Calculated properties

Al$_{4}$CuIr$_{2}$ (space group R$\bar{3}$m, no. 166); HISS; volume 14.4 A^3/atom
Ca2V2O7 (space group P-1), +1% biaxial strain in the (001) plane; GGA-PBEsol; volume 13.2 A^3/atom
NbMo2AlC2 (space group P63/mmc); GGA-PBEsol; volume 12.4 A^3/atom
MoWTa$_{2}$C$_{4}$ (space group Pmm2, no. 25); GGA-PBEsol; volume 10.8 A^3/atom
Cd$_{2}$BeS$_{2}$Se (space group I$\bar{4}$m2, no. 119); r²SCAN; volume 22.3 A^3/atom
SrMgCu2 (space group R3m); r2SCAN+D3(BJ); volume 22.6 A^3/atom
Al3BSb3As (space group Amm2); LDA; volume 24.0 A^3/atom
Cd4Zn2SeS3Te2 (space group C2); Stillinger-Weber (force field); volume 26.4 A^3/atom
PdLuP (space group Amm2, no. 38); r²SCAN; volume 18.0 A^3/atom
Al$_{3}$BN$_{2}$P$_{2}$ (space group P$\bar{4}$m2, no. 115); PET-OMat-S+D3(BJ) (machine-learned potential); volume 12.7 A^3/atom
Ga$_{8}$P$_{4}$As$_{3}$Sb (space group P3m1, no. 156); r²SCAN; volume 22.2 A^3/atom
Mg3BN3 (space group P63/mmc), at 8 GPa; HSE; volume 11.6 A^3/atom; vs observed: Mg3BN3 (P63/mmc) at ambient pressure: volume 12.46 Å³/atom (diffraction)